DFT results

Sn6SiO8 (P6_3mc) was studied in DFT-PBEsol, where its ΔH_f equals -1.65 eV per atom.

Within DFT-PBEsol, zuktamrurite (FeP2) is found to have a theoretical minimum vertical band gap of 0.663 eV.

cubic LiI (under an applied pressure of 1 GPa) was studied in DFT-PBEsol, where its average high-frequency dielectric constant equals 4.465, its n_∞ (orientational average) equals 2.113 and its double refraction (n_e − n_o) equals 0.000. In experiments on LiI (Fm-3m) at ambient pressure, the electronic permittivity is 3.8 (tabulated). In experiments on LiI (NaCl type, Fm-3m) at ambient pressure, the refractive index is 1.955 (at 589 nm, 291 K).

barium aluminum niobium oxide (Ba2AlNbO6) (P4/mmm) (in the Ba2FeNbO6 lattice) was studied in DFT-PBEsol, where its stiffness matrix element C33 equals 173.2 GPa and its stiffness matrix element C44 equals 112.9 GPa.

cadmium mercury zinc selenide (CdHgZn2Se4) (P3m1) ((0001) biaxial strain, ε = +1%) was studied in DFT-PBEsol, where its V/N equals 25.7 Å^3/atom.

anatase TiO2 was studied in GFN1-xTB (tight binding), where its V/N equals 10.2 Å^3/atom. Experiment gives it a volume of 11.17 Å³/atom (diffraction).

the Li-Y compound Li2Y (Fd-3m) was studied in SevenNet-l3i5 (machine-learned potential), where its V/N equals 23.2 Å^3/atom.

Ga2Al2P3As (Pm) (+1.2% [100] uniaxial strain) was studied in DFT-PBEsol, where its unit-cell parameter a equals 6.825 Å, its unit cell dimension b equals 3.881 Å, its cell parameter along the c axis equals 12.88 Å, its density equals 3.569 g/cm3, its nearest-neighbor distance averaged over all atoms equals 2.376 Å and its shortest Ga–neighbor distance in the first coordination shell equals 2.358 Å.

Within DFT-PBE, zirconium platinum germanide (ZrPtGe) (F-43m) is found to have a density of 9.987 g/cm3, a nearest-neighbor distance averaged over all atoms of 2.686 Å, a unit-cell parameter a of 6.203 Å and an average of the 4 shortest interatomic distances from the Zr site of 2.686 Å.

Within DFT-PBE, Ti2TaNi2PdGe3 (Amm2) (remark: doubtful: the average over energy may be far from the value at the Fermi level itself, and can even change the other way) is found to have a density of states within about 0.2 eV of the Fermi energy of 0.528 states/eV per atom.

the La-Au compound LaAu (Cmcm) ((001) biaxial strain, ε = -0.5%) was studied in PET-OMat-S (machine-learned potential), where its E_strain equals 0.380 meV per atom and its mean in-plane stress (negative in compression) equals -0.444 GPa.

4H-Ag (P63/mmc) (-0.75% uniaxial strain along [1-100]) was studied in DFT-r2SCAN, where its density of states within about 0.2 eV of the Fermi energy equals 0.260 states/eV per atom and its mean Fermi velocity ⟨v_F⟩ equals 14.28 10⁵ m/s.

Within SevenNet-l3i5 (machine-learned potential), RuCoCu2 (Fm-3m) is found to have a stiffness matrix element C11 of 195.3 GPa, a stiffness matrix element C12 of 208.3 GPa and a stiffness matrix element C44 of 117.8 GPa.

lithium tin oxide (Li2SnO2) (P-3m1) was studied in DFT-PBE, where its theoretical minimum vertical band gap equals 1.160 eV.

PbGeSe3 (P3m1) ((0001) biaxial strain, ε = -3%) was studied in rVV10, where its (0001) out-of-plane strain equals 4.318 %.

Within PBE+U, europium gallium aluminum germanide (Eu2GaAl2Ge4) (Cmce) is found to have a ΔH_f of -0.36 eV per atom.

barium zirconium titanium oxide (Ba2ZrTiO6) (P4/mmm) was studied in MACE-MPA-0 (machine-learned potential), where its minimum optical phonon frequency ω_min at the Γ point (imaginary modes negative) equals -325.9 cm^-1.

Within MEAM (force field), Ir (Fd-3m) is found to have a total energy with respect to the face-centered cubic phase of 1201 meV per atom.

ordered Sn0.875Si0.125 (P-43m) was studied in GFN1-xTB (tight binding), where its K_0 equals 61 GPa.

lanthanum yttrium titanium oxide (LaYTi2O6) (P4/mmm) was studied in DFT-r2SCAN, where its density of states within about 0.2 eV of the Fermi energy equals 0.393 states/eV per atom.

Within DFT-PBEsol, Ga6AlP3As4 (R3m) (-1.5% [11-20] uniaxial strain) is found to have a V/N of 21.4 Å^3/atom.

the Ca-Zr-Al compound CaZrAl8 (C2/m) was studied in DFT-PBEsol, where its V/N equals 19.0 Å^3/atom.

Within DFT-PBEsol, D022 TaAl3 (+2% [110] uniaxial strain) (remark: without LO-TO splitting) is found to have an ω_max(Γ) of 365 cm^-1.

HfNiGe2Si2 (C2) was studied in DFT-r2SCAN, where its density of states within about 0.2 eV of the Fermi energy equals 0.513 states/eV per atom.

indium tungsten oxide (In6WO12) (R-3) (+0.5% [1-100] uniaxial strain) was studied in DFT-PBEsol, where its E_strain equals 0.127 meV per atom and its tension-positive uniaxial stress equals 0.754 GPa.

Within BLYP, CuAlNF (P3m1) (remark: doubtful) is found to have a directional harmonic mean hole mass ⟨1/m_h*⟩⁻¹ of 4.266 m_0.

silver antimonide (Ag3Sb) (Pmm2) (+0.8% [100] uniaxial strain) was studied in DFT-r2SCAN, where its V/N equals 19.7 Å^3/atom. Measurements on unstrained Ag3Sb (Pmm2) find a volume of 18.69 Å³/atom (diffraction).

Within PBE+U, Ba2GdTaO6 (I4/m) is found to have a ΔH_f of -3.57 eV per atom.

V4Ni3P8 (P-4m2) was studied in DFT-PBE, where its unit-cell parameter a equals 3.425 Å and its cell parameter along the c axis equals 16.39 Å.

Within rev-vdW-DF2, Pb8S2Se5Te (Pm) is found to have a ΔH_f of -0.56 eV per atom.

Within DFT-PBEsol, Sn3Si2GeSe12 (P2) (under an applied pressure of 2.5 GPa) is found to have an effective mass of electrons of 0.65 m_0.

Within HSE06@PBE, GeO2 (Fddd) is found to have a theoretical minimum vertical band gap of 4.910 eV. As measured, GeO2 (rutile, P42/mnm) has a band gap of 4.6 eV (single crystal, spectroscopic ellipsometry).